Mg2ZnCl6 (space group P-31m) | r2SCAN+U, scaled to measurement | energy of Mn²⁺'s emission from r2SCAN+U 1.88 eV
Sn$_{4}$Zr$_{5}$ (space group P6$_{3}$/mcm, no. 193) | DFT-r2SCAN | density 7.69 g/cm³ | energy above competing phases -38 meV/atom | cohesive energy 5.26 eV/atom | states at Fermi level 0.48 per eV per atom
Ti$_{2}$HfBa$_{3}$O$_{9}$ (space group Cm, no. 8) | DFT-r2SCAN | density 6.87 g/cm³ | energy above competing phases 7 meV/atom | cohesive energy 6.64 eV/atom
HfScSb (space group Cmcm, no. 63) | r2SCAN+rVV10 | net moment 0.0 μB/atom
SiNI (space group Pca2$_{1}$, no. 29) | r2SCAN+D4 | computed band gap 3.0 eV
PtBaGe (2 1 0) (space group P2$_{1}$3, no. 198) | r2SCAN+rVV10 | surface energy 1.1 J/m2
H in Ir with 100 ppm Ti at 530 °C | PBE with harmonic solubility and trapping | log10 of the apparent Sieverts' constant in mol/(m³ Pa^½) -6.05
NaH (space group P6$_{3}$/mmc, no. 194), element: H, temperature: 600, vacancies: 2 | PET-MAD corrected by r2SCAN, by classical dynamics | log10 of H's tracer diffusion coefficient (or its upper limit) at 600 K with 2% of its sites empty, in dynamics under a potential corrected by DFT -6.88 cm²/s | log ionic conductivity of H (or its upper limit) at 600 K with 2% of its sites empty -1.77 log₁₀ of S/cm | activation energy of H's diffusion with 2% of its sites empty, in dynamics under a potential corrected by DFT 0.49 eV
Th3P4-type La$_{3}$S$_{4}$ | DFT-r2SCAN | volume 24 Å³/atom; vs experiment: volume = 23.76 Å³/atom (diffraction)
WSe$_{2}$ grown in a hydrogen ambient (10^−3.5 bar, 1100 °C, anion share 0.3) with Nb at a doping level of 10^20.5 cm⁻³ and given a post-growth anneal at 425 °C | Our DFT code (r2SCAN) | log10 of the holes per cm³ 20.50 | acceptor level 0.0823 eV | log10 of the solubility per cm³ 21.08 | supersaturation -0.389 eV
Sn$_{2}$Ag$_{2}$Ba (1 0 1) (space group I4/mmm, no. 139) | DFT-PBE | work function 2.8 eV
α-GaLiO$_{2}$ (space group R$\bar{3}$m, no. 166) | DFT-r2SCAN | energy of formation -2.2 eV/atom
CuBaC (2 0 1) (space group C2/m, no. 12) | DFT-r2SCAN | surface energy 0.5 J/m2
PbCdP$_{14}$ (space group Pnma, no. 62) | DFT-r2SCAN | volume 23 Å³/atom
4H polytype of SiC containing 10^20.15 Al dopant atoms/cm³ after growth at 2200 °C with anion share 0.8 | Our DFT code (r2SCAN) (remark: in holes, at the solubility limit) | log10 of the doping limit per cm³ 20.62
SnS:Na,Pb ([Na] = 10^19.42 cm⁻³, [Pb] = 10^20.7 cm⁻³) grown at 200 °C with anion share 1 | VASP (PBEsol) | log10 of the holes per cm³ 19.42 | log10 of the solubility per cm³ 19.81 | supersaturation -0.0678 eV
BAs, doped with 10^18.75 cm⁻³ Be, grown at 900 °C with anion share 1 | VASP (PBEsol with hybrid band edges) | log10 of the holes per cm³ 18.75 | log10 of the solubility per cm³ 19.22 | supersaturation -0.222 eV
GaN: GaN with 1 C, 1 Ga and 1 O added, and 2 N removed, in charge state +1, structure 341fd0 | Our DFT code (PBEsol) | energy from the start -0.44 eV
WLiKO$_{4}$ (space group P6$_{3}$, no. 173) | DFT-HSE06 | computed band gap 6.2 eV
TiNF (space group P4/nmm, no. 129) | DFT-HSE06 | computed band gap 1.5 eV
CHFClI as modeled | Our DFT code (PBE-D3) | lattice energy 46.5 kJ/mol | molar volume 65.2 cm³/mol | density 2.98 g/cm³
Al$_{2}$ThAs$_{2}$Te$_{2}$ (0001) (space group P$\bar{3}$m1, no. 164) | r2SCAN+rVV10 | semilocal ionisation energy 5.10 eV | semilocal electron affinity 4.27 eV
HfLaKO$_{4}$ (space group P4/nmm, no. 129) | DFT-r2SCAN | volume 16 Å³/atom
Au$_{2}$SrSi$_{2}$ (1 0 3) (space group I4/mmm, no. 139) | DFT-PBE | work function 3.9 eV
In$_{5}$Y$_{4}$Cs (0 0 1) (space group P4/mmm, no. 123) | DFT-PBE | surface energy 0.2 J/m2
NaCN$_{2}$H (space group Pbcm, no. 57) | DFT-r2SCAN | density 1.84 g/cm³ | energy above competing phases 41 meV/atom | cohesive energy 4.47 eV/atom
ZnTe, doped with 10^17.65 cm⁻³ Li, grown at 600 °C with anion share 1 | VASP (PBEsol) (remark: in holes, at the solubility limit) | log10 of the doping limit per cm³ 20.03
PtV$_{3}$ (space group Pm$\bar{3}$m, no. 221) | DFT-PBE | density 10.28 g/cm³ | energy above competing phases 193 meV/atom | cohesive energy 5.66 eV/atom | states at Fermi level 1.70 per eV per atom
delafossite AlCuO$_{2}$ (01$\bar{1}$2) (space group R$\bar{3}$m, no. 166) | HSE06, with the vacuum from r2SCAN+rVV10 | ionisation energy by HSE06 5.75 eV | electron affinity by HSE06 2.23 eV
CsTa3Se6 (space group P-31m) | DFT-PBE | volume 30 Å³/atom
PdCd$_{2}$F$_{6}$ (space group Cmce, no. 64), hydrogen at an interstitial site (H$_{\mathrm{i}}$) | r2SCAN+rVV10, against HSE06's band edges | interstitial hydrogen's donor level below the conduction-band bottom 0.65 eV | defect's acceptor level, above the valence-band top 2.90 eV | defect's deepest level, from the nearer band edge 0.65 eV
chalcopyrite AlCuS$_{2}$ | DD-RSH-CAM with spin-orbit coupling | computed band gap 4.0 eV; vs experiment: band gap = 3.5 eV (chalcopyrite, direct)